Calculated properties

At the EAM (force field) level, CsCl-type NiAl shows a volume per atom of 13.3 Å^3/atom. Experiment gives it a volume of 11.96 Å³/atom (diffraction). According to PET-OMAD-S (machine-learned potential), tetragonal LaPbTe2 [P4/mmm] has a volume per atom of 33.3 Å^3/atom. According to r2SCAN, perovskite KZnF3 [Pm-3m] has a volume per atom of 13.3 Å^3/atom. When it is measured, the volume is 13.29 Å³/atom (diffraction). According to PBE, hexagonal TiB2 (biaxially strained by +2% in the (0001) plane) has a volume per atom of 8.8 Å^3/atom. In the lab, unstrained TiB2 (P6/mmm) shows a volume of 8.55 Å³/atom (diffraction). At the PET-OMAD-S (machine-learned potential) level, rhombohedral AgBiS2 [R-3m] shows a volume per atom of 21.2 Å^3/atom. When AgBiS2 (P-3m1) is measured, the volume is 22.79 Å³/atom (diffraction). At the PBEsol level, Pd2Ag3 [P-3m1] shows a volume per atom of 17.8 Å^3/atom. According to LDA, cubic BaF2 has a volume per atom of 18.5 Å^3/atom. Measurements on BaF2 (Fm-3m) find a volume of 19.86 Å³/atom (diffraction). According to r2SCAN, body-centered cubic Mo (biaxially strained by +1.6% in the (001) plane) has a volume per atom of 16.0 Å^3/atom. Measurements on unstrained Mo (Im-3m) find a volume of 15.59 Å³/atom (diffraction). At the GFN1-xTB (tight binding) level, cubic ordered Ga0.25Al0.75As [P-43m] shows a volume per atom of 22.2 Å^3/atom. According to AM05, tetragonal B3N2P [I-4m2] (biaxially strained by -1% in the (100) plane) has a volume per atom of 7.5 Å^3/atom. At the LDA level, Pt5GaP [P4/mmm] shows a volume per atom of 14.6 Å^3/atom. According to MEAM (force field), wurtzite AlN [P63mc] (biaxially strained by -0.5% in the (10-10) plane) has a volume per atom of 10.4 Å^3/atom. Measurements on unstrained AlN (P63mc) find a volume of 10.43 Å³/atom (diffraction). According to MEAM (force field), B2 PdCu [Pm-3m] (+2.4% biaxial strain in the (001) plane) has a volume per atom of 12.8 Å^3/atom. In experiments on unstrained PdCu (Pm-3m), the volume is 13.34 Å³/atom (diffraction). According to LDA, rock-salt SrSe has a volume per atom of 28.9 Å^3/atom. As measured, it has a volume of 30.23 Å³/atom (diffraction). According to r2SCAN, Cs2GeCl6 [Fm-3m] has a volume per atom of 30.6 Å^3/atom. Measurements on it find a volume of 29.56 Å³/atom (diffraction). At the PET-OMAD-S (machine-learned potential) level, B20 CoSi [P213] shows a volume per atom of 10.5 Å^3/atom. At the AM05 level, CdIrSi3 [I4mm] shows a volume per atom of 16.1 Å^3/atom. According to PET-OMAD-S (machine-learned potential), LiYS2 [R-3m] has a volume per atom of 19.6 Å^3/atom. According to PBEsol, tetragonal Li2CN2 [I4/mmm] has a volume per atom of 11.6 Å^3/atom. Experiment gives it a volume of 11.78 Å³/atom (diffraction). According to PET-OMat-S (machine-learned potential), zinc-blende ZnSe (at 1 GPa) has a volume per atom of 23.2 Å^3/atom. Experimentally, ZnSe (F-43m) at ambient pressure has a volume of 22.76 Å³/atom (diffraction). According to PBEsol, tetragonal NbP [I41md] (at 6 GPa) has a volume per atom of 15.1 Å^3/atom. According to PBEsol, tetragonal In2BAs3 [I-4m2] has a volume per atom of 22.6 Å^3/atom. According to PET-OMAD-S (machine-learned potential), V [Im-3m] (at 12 GPa) has a volume per atom of 12.1 Å^3/atom. Experimentally, V (Im-3m) at ambient pressure has a volume of 13.89 Å³/atom (diffraction). According to EAM (force field), CoAl3 [P4/mmm] has a volume per atom of 15.2 Å^3/atom.